Simulation summary

With DFT-r2SCAN, we obtain for L12 Ni3Ti (Pm-3m) a V/N of 11.4 Å3/atom. As measured, Ni3Ti (P63/mmc) has a volume of 11.67 Å³/atom (diffraction). With PET-OMAD-S (machine-learned potential), we obtain for the (0001) surface of Ag3ZnIn3 (P63/mmc) (8.9 Å film) a γ_surf of 0.80 J m-2. Calculations on a substitutional germanium impurity at the phosphorus site (site 2 of 2) in CsSiP2O7F (P2_1) (1/8 substitution) with r²SCAN+D3(BJ) yield a net spin magnetisation per cell of 1 μ_B and a maximum atom-resolved spin moment of 0.636 μ_B. Calculations on V substituting for Sn (next to 4 S and 2 Se) in Nb2Sn3S6Se4 (P1) (1 in 6) with r²SCAN+D3(BJ) yield a unit-cell edge length a of 3.619 angstrom, a lattice parameter b of 5.969 angstrom, a c of 16.20 angstrom, an avg. dopant–NN distance (6 neighbors) of 2.502 angstrom and a per-atom volume change ΔV/V0 of -2.759 %. With optB88-vdW, we obtain for neutral niobium on the rhodium site in NbRhSi (niobium rhodium silicide) (Pnma) (24 atoms/cell) a density of states within about 0.4 eV of the Fermi energy of 0.533 states/eV per atom. With DFT-HSE06, we obtain for SrCd6Zn4 intermetallic (P-6m2) a heat of formation of -0.12 eV per atom. Calculations on ordered RuGe0.25Si0.75 (P4/mmm) with DFT-PBEsol yield a heat of formation of -0.61 eV per atom. Calculations on CaIrRu (Imma) with DFT-HSE06 yield a V/N of 17.5 Å3/atom. With SCAN+rVV10, we obtain for a (010)-oriented surface of Hf5Ga intermetallic (Cmmm) (19.6 Å thick film) a density of states within about 0.2 eV of the Fermi energy of 1.289 states/eV per atom. With r²SCAN+SOC, we obtain for Sc4Au2CuGa (R-3m) (remark: doubtful: it includes the strain energy of another functional's geometry) a heat of formation of -0.70 eV per atom. Calculations on Al4YLaCa2Si4 (C2/m) with DFT-PBEsol yield a longitudinal wave velocity of the polycrystalline aggregate of 6.326 km/s, a transverse wave speed cT in a polycrystalline solid of 3.848 km/s and an elastic-constant Debye temperature TD of 456.9 K. With DFT-HSE06, we obtain for the (110) surface of MnFe4PtNi4 (P4mm) (7.2 Å film) (remark: doubtful: it includes the strain energy of another functional's geometry) a γ_surf of 1.67 J m-2. With optB88-vdW, we obtain for the (11-20) surface of CaY2Te3 (P-3m1) (10.9 Å film) an E_vac − EF of 3.18 eV. With HSE12s, we obtain for a neutral Pd vacancy (5-fold site) in La2Pd3InSn4 (P-4m2) (30-atom cell) a density of states within about 0.4 eV of the Fermi energy of 0.371 states/eV per atom. Calculations on a neutral sulfur-site vacancy in KAlS2 (potassium aluminum sulfide) (C2/c) (32-atom supercell, referenced to the pure elements) with DFT-PBEsol yield a formation enthalpy of 3.41 eV. With rev-vdW-DF2, we obtain for ordered InP0.5As0.5 (010) (Pmn2_1) (17.0 Å thick film) (remark: doubtful: it includes the strain energy of another functional's geometry) a γ_surf of 0.59 J m-2.